DFT results

Na2Th8(CN2)5N8 (space group No. 139) | DFT-r2SCAN | mean atomic volume: 16 Å3/atom
Y2HgMn4Te4O24 (space group No. 11) | r²SCAN+U | mean atomic volume: 13 Å3/atom
Ni2B (space group I4/mcm) | DFT-r2SCAN | mean atomic volume: 9 Å3/atom; vs observed: volume = 8.82 Å³/atom (diffraction)
Na2MnPt9Si5 (space group C2) | DFT-r2SCAN | mean atomic volume: 18 Å3/atom
AsTe3 (space group No. 148) | r²SCAN+rVV10 | mean atomic volume: 29 Å3/atom
V3W13SnSb (space group No. 107) | DFT-r2SCAN | mean atomic volume: 16 Å3/atom
Mn2Rh2Sb (space group P4/nmm) | DFT-r2SCAN | mean atomic volume: 17 Å3/atom
ScCuSi (space group No. 194) | DFT-r2SCAN | mean atomic volume: 16 Å3/atom
Cs2Sr2Ta3O10 (space group No. 139) | r²SCAN+rVV10 | mean atomic volume: 15 Å3/atom
Mg2RuCl6 (space group No. 12) | r²SCANh | mean atomic volume: 22 Å3/atom
Ta6Ru6AsTe23 (space group No. 8) | DFT-r2SCAN | mean atomic volume: 27 Å3/atom
Gd3Al5O12 (space group No. 230) | DFT-r2SCAN | mean atomic volume: 11 Å3/atom
FeCo2B3 (space group No. 62) | DFT-r2SCAN | mean atomic volume: 8 Å3/atom
ordered GeTe0.5S0.5 (space group No. 26) | r²SCAN+D4 | mean atomic volume: 25 Å3/atom
NbCu3Bi10 (space group I4/m) | r²SCAN+U | mean atomic volume: 28 Å3/atom
Ni18Ge7Si2 (space group No. 187) | DFT-r2SCAN | mean atomic volume: 12 Å3/atom
Al3O4(OH) (space group No. 9) | DFT-r2SCAN | mean atomic volume: 8 Å3/atom
Cd3Sc2Ge3O12 (space group Ia-3d) | DFT-r2SCAN | mean atomic volume: 12 Å3/atom; vs observed: volume = 12.08 Å³/atom (diffraction)
Cs2PbHf2O6 (space group No. 139) | DFT-r2SCAN | mean atomic volume: 18 Å3/atom
ZnBeO2 (space group No. 29) | DFT-r2SCAN | mean atomic volume: 9 Å3/atom
Fe2O3 (space group No. 58) | DFT-HSE06 | mean atomic volume: 16 Å3/atom; vs observed: Fe2O3 (R-3c): volume = 10.04 Å³/atom (diffraction)
Li2CaZr2N4 (space group No. 166) | DFT-r2SCAN | mean atomic volume: 12 Å3/atom
Ti2BeN (space group No. 63) | DFT-PBEsol | mean atomic volume: 11 Å3/atom
BaDyAgSe3 (space group No. 63) | DFT-r2SCAN | mean atomic volume: 27 Å3/atom